## tin(IV) nitride (space group I-43d)
HSE06@PBE results
theoretical band gap: 1.05 eV
experiment: Sn3N4 (γ, spinel, Fd-3m): band gap 1.55 eV

## TiPBr (space group P-6m2), +1.5% biaxial strain in the (0001) plane, other dimensions held
LDA (VWN) results
theoretical band gap: 0.00 eV

## LaNi<sub>3</sub> (space group R-3m), +1% biaxial strain in the (0001) plane, other dimensions held
DFT-PBE results
theoretical band gap: 0.00 eV

## Co<sub>2</sub>PtPd (space group Pmmm), -1.5% biaxial strain in the (001) plane
DFT-PBEsol results
theoretical band gap: 0.00 eV

## GaIn<sub>2</sub>BN<sub>4</sub> (space group Cm), at 6 GPa
HSE06@PBE results
theoretical band gap: 1.42 eV

## TiTa5Al2C4 (space group P3m1), -2.4% uniaxial strain along [11-20]
DFT-r2SCAN results
theoretical band gap: 0.00 eV

## W3Hf2Si10 (space group C2/m), on the lattice of W3Mo2Si10
DFT-PBEsol results
theoretical band gap: 0.00 eV

## Hf<sub>3</sub>Si<sub>2</sub> (space group P4/mbm)
DFT-PBEsol results
theoretical band gap: 0.00 eV

## Si2CO6 (space group C2)
DFT-PBE results
theoretical band gap: 6.02 eV

## CuIn<sub>5</sub>Se<sub>8</sub> (space group P-42m)
LAK results
theoretical band gap: 0.75 eV
experiment: CuIn5Se8 (P-42m): band gap 1.32 eV (film)

## Cd<sub>2</sub>ZnS<sub>2</sub>Se (space group Imm2), -3.6% uniaxial strain along [010], other dimensions held
HSE06@PBE results
theoretical band gap: 2.12 eV

## Al<sub>2</sub>B<sub>2</sub>N<sub>3</sub>Sb (space group P3m1)
PBE+D3(BJ) results
theoretical band gap: 0.00 eV